Calculated properties

## rhombohedral CoRh (space group R3̄m), copper replacing cobalt, substitution level 1/16
PBEsol results
lattice parameter a: 2.606 Å
lattice constant c: 12.50 Å
average nearest-neighbor distance at the 12-coordinate dopant site: 2.608 Å
atomic volume change ΔΩ/Ω_0: 0.250 %

## rhombohedral Si₇Sn (space group R3m), cobalt replacing silicon (site 4 of 7), 3.57% Co-doped, under +1% (0001) epitaxial strain
PBE results
lattice parameter a: 4.004 Å
lattice constant c: 38.50 Å
average nearest-neighbor distance at the 4-coordinate dopant site: 2.260 Å
atomic volume change ΔΩ/Ω_0: -0.956 %

## PtNi3Ge2Si2 (space group Amm2)
PBE results
lattice parameter a: 3.360 Å
length of lattice vector b: 6.523 Å
lattice constant c: 9.762 Å

## defect chalcopyrite Ga₂HgS₄
PBE results
lattice parameter a: 5.645 Å
lattice constant c: 10.41 Å
lab value: a = 5.507, c = 10.23 Å (tetragonal)

## monoclinic CGe₂Si (space group Cm)
PBEsol results
lattice parameter a: 14.76 Å
length of lattice vector b: 3.136 Å
lattice constant c: 6.080 Å
density: 4.462 g/cc
average nearest-neighbor distance: 2.023 Å
cell angle beta (conventional cell): 101.3 degrees

## monoclinic AuGa (space group C2)
PBEsol results
lattice parameter a: 3.552 Å
length of lattice vector b: 7.402 Å
lattice constant c: 2.815 Å
density: 11.96 g/cc
average nearest-neighbor distance: 2.655 Å
mean bond length at the Au site for 8-fold coordination: 2.713 Å

## CuO, 2D sheet
PBEsol results
remark: doubtful
lattice parameter a: 3.829 Å

## trigonal CGe₃Si₂ (space group P3m1)
r2SCAN results
lattice parameter a: 3.687 Å
lattice constant c: 9.180 Å

## trigonal MoSSe (space group P3̄m1), antimony replacing sulfur (site 1 of 2), substitution level 1/12
PBE+D3(BJ) results
lattice parameter a: 3.226 Å
lattice constant c: 24.77 Å
average nearest-neighbor distance at the 3-coordinate dopant site: 2.717 Å
atomic volume change ΔΩ/Ω_0: 0.872 %

## hexagonal AlCMoNb (space group P6̄m2)
PBE results
lattice parameter a: 3.077 Å
lattice constant c: 13.65 Å

## Pb4SnSeTe4 (space group Imm2)
PBE results
lattice parameter a: 4.559 Å
length of lattice vector b: 6.460 Å
lattice constant c: 22.94 Å
density: 7.556 g/cc
average nearest-neighbor distance: 3.145 Å
mean bond length at the Te site for 6-fold coordination: 3.257 Å

## cubic perovskite BaMoO₃, nitrogen replacing oxygen, 8.33% N doping
r2SCAN results
lattice parameter a: 4.042 Å
average nearest-neighbor distance at the 2-coordinate dopant site: 1.895 Å
atomic volume change ΔΩ/Ω_0: 0.031 %

## cubic Br₃CdCs
r2SCAN results
lattice parameter a: 5.545 Å
lab value: a = 5.33 Å (diffraction)

## monoclinic Ge₇Si₃ (space group Cm), arsenic replacing silicon (site 2 of 3), substitution level 1/9
PBEsol results
lattice parameter a: 6.922 Å
length of lattice vector b: 3.989 Å
lattice constant c: 16.27 Å
average nearest-neighbor distance at the 4-coordinate dopant site: 2.511 Å
atomic volume change ΔΩ/Ω_0: 1.014 %

## monoclinic Ge₂LiN₆NaSi₂ (space group Cm), carbon replacing nitrogen (next to 2 Ge), 16.7% C doping
PBE results
lattice parameter a: 5.599 Å
length of lattice vector b: 9.867 Å
lattice constant c: 5.043 Å
average nearest-neighbor distance at the 2-coordinate dopant site: 1.879 Å
atomic volume change ΔΩ/Ω_0: 2.586 %

## rhombohedral Bi₂NiPtY₂ (space group R3m)
PBE results
lattice parameter a: 4.687 Å
lattice constant c: 22.96 Å

## BiSb₃Te₆, chlorine replacing tellurium (site 2 of 6) in a sheet, substitution level 1/12
PBE results
lattice parameter a: 4.404 Å
length of lattice vector b: 7.528 Å
thickness t measured between outermost atomic centres: 7.415 Å
average nearest-neighbor distance at the 3-coordinate dopant site: 2.944 Å
per-atom area change ΔA/A_0: 1.632 %

## monoclinic AsNb₃P₂ (space group C2)
r2SCAN results
lattice parameter a: 4.778 Å
length of lattice vector b: 11.58 Å
lattice constant c: 7.534 Å

## In (space group Im-3m)
PBEsol results
lattice parameter a: 3.721 Å
density: 7.401 g/cc
average nearest-neighbor distance: 3.223 Å
shortest interatomic distance d_min: 3.223 Å
lab value: In (distorted cubic close-packed, I4/mmm): density = 7.29 g/cm³ (298 K)

## hexagonal NbSe₂TaTe₂ (space group P6̄m2)
PBE+D3(BJ) results
lattice parameter a: 3.510 Å
lattice constant c: 13.10 Å

## hexagonal S₆SnTa₃ (space group P6₃/mcm)
LDA results
lattice parameter a: 5.696 Å
lattice constant c: 14.37 Å

## orthorhombic NbSi₄Ti (space group F222)
PBE results
lattice parameter a: 4.822 Å
length of lattice vector b: 8.340 Å
lattice constant c: 8.624 Å
density: 4.847 g/cc
average nearest-neighbor distance: 2.550 Å
mean bond length at the Nb site for 10-fold coordination: 2.707 Å

## zircon (O₄SiZr)
r2SCAN results
lattice parameter a: 6.623 Å
lattice constant c: 5.996 Å
density: 4.629 g/cc
average nearest-neighbor distance: 1.710 Å
shortest interatomic distance d_min: 1.625 Å
lab value: a = 6.61, c = 6 Å (zircon), density = 4.69 g/cm³ (zircon, 298 K)

## monoclinic C₆GeSi₃ (space group Cm)
PBE results
lattice parameter a: 16.59 Å
lattice constant c: 4.520 Å
cell angle beta (conventional cell): 102.7 degrees